Computed values

[N12] Hf2Zr2Al3 in P6/mmm, +2% biaxial strain in the (0001) plane, other dimensions held: density of states within about 0.2 eV of the Fermi level = 0.480 states/eV per atom, energy relative to the unstrained cell = 12.16 meV/atom, mean in-plane stress, positive in tension = 5.221 GPa
[LDA] Hf2Mn3Ga in R-3m, at 5 GPa: density of states within about 0.2 eV of the Fermi level = 1.023 states/eV per atom
[GGA-PBEsol] KB2SbO6 in R-3: calculated smallest direct gap = 3.986 eV
[r²SCAN+D3(BJ)] C26H16O2 in P21/c, +1% biaxial strain in the (010) plane: longest distance from C to its first shell of neighbours = 1.446 Å
[r²SCAN] Sr2HfTiO6 in P4/mmm, at 2.5 GPa: median energy of the optical transitions = 7.944 eV
[r²SCAN] Mg4S2SeTe in I-42m: density = 2.945 g/cm³, mean distance to the nearest neighbour = 2.528 Å, lattice constant a = 5.941 Å, lattice constant c = 11.76 Å, mean distance from the Mg site to its 4 nearest neighbours = 2.568 Å
[MACE-MPA-0 (machine-learned potential)] CoAgCuAl5 in P3m1: elastic constant C11 = 163.5 GPa, elastic constant C12 = 99.34 GPa, elastic constant C13 = 55.56 GPa, elastic constant C33 = 159.4 GPa, elastic constant C44 = 27.33 GPa
[r²SCAN] Ca3Al3Sn2NbO14 in P321: volume = 13 Å³/atom
[rVV10] Sn2H7N3O2 in P-1: formation energy = 0.0 eV/atom
[vdW-DF2] CrSi in P213, -1.5% biaxial strain in the (110) plane (remark: doubtful: the average over energy may be far from the value at the Fermi level itself, and can even change the other way): density of states within about 0.2 eV of the Fermi level = 1.035 states/eV per atom
[r²SCAN] MnNi8Cu2 in C2/m: volume = 11 Å³/atom
[LDA] Sr8InN4 in R-3m: density of states within about 0.4 eV of the Fermi level = 0.420 states/eV per atom
[B1WC] C6H4N2O in P21/c, at 1 GPa: calculated smallest direct gap = 3.571 eV
[LDA] Mn2AlZn in P4/mmm: volume = 12 Å³/atom
[HLE16] C12H20CoN2O12 in C2/m, at 1.5 GPa: largest spin moment on one atom = 2.690 μB
[r²SCAN+D3(BJ)] TaNb2MoS8 in Pmm2, at 1 GPa: calculated band gap = 0.0 eV
[r²SCAN] Ga5NPAs3 in P1, P1 order with 40% unlike pairs: formation energy = -0.4 eV/atom
[GGA-PBEsol] Ta3NbW2C3 in P3m1: bulk modulus = 284 GPa
[SevenNet-0 (machine-learned potential)] Li2USe3 in C2/m (remark: without LO-TO splitting): highest zone-center phonon frequency = 219 cm-1
[r²SCAN+D3(BJ)] ScAuP2Se6 in P-31c: formation energy = -0.5 eV/atom
[GLLB-SC] Rb4Te3Se in Pm, +3% biaxial strain in the (001) plane: mean electron effective mass = 1.03 m_e
[MGGAC] RbKCu2C4 in P-4m2, at 6 GPa: hole mass (harmonic mean over directions) = 2.644 m_e
[HSE] Rb2Na2AuBr2Cl in P2/m: volume = 35 Å³/atom
[GGA-PBEsol] TiNbRh6Ga4 in Cmmm: lowest optical phonon at the zone centre (negative if imaginary) = 88.51 cm⁻¹
[TM] Mg2GaVO6 in R3: volume = 10 Å³/atom
[GGA-PBEsol] L12 Ni3Fe: volume = 11 Å³/atom; vs experimental value: volume = 11.14 Å³/atom (diffraction)
[r²SCAN] AuAlTeSe in P4mm, at 2 GPa: volume = 22 Å³/atom
[GGA-PBEsol] Sn2Zn5S7 in R3m (remark: without LO-TO splitting): highest zone-center phonon frequency = 345 cm-1
[r²SCAN] Au6Mn5 in Immm, at 8 GPa: density of states within about 0.4 eV of the Fermi level = 0.401 states/eV per atom, spin polarisation near the Fermi level = 2.11 %, largest spin moment on one atom = 4.019 μB
[GGA-PBEsol] AgCuInGaSe4 in I-4, +2% biaxial strain in the (100) plane: energy relative to the unstrained cell = 3.331 meV/atom, mean in-plane stress, positive in tension = 1.124 GPa
[r²SCAN] Mn5Fe2Pt3 in P4/mmm, on the lattice of Mn5Fe2Ni3: calculated band gap = 0.0 eV
[MACE-MPA-0 (machine-learned potential)] Na2CoSnSe4 in I-4 (remark: doubtful: it relaxed to a cell whose proportions differ from the given one's by over 8%): volume = 29 Å³/atom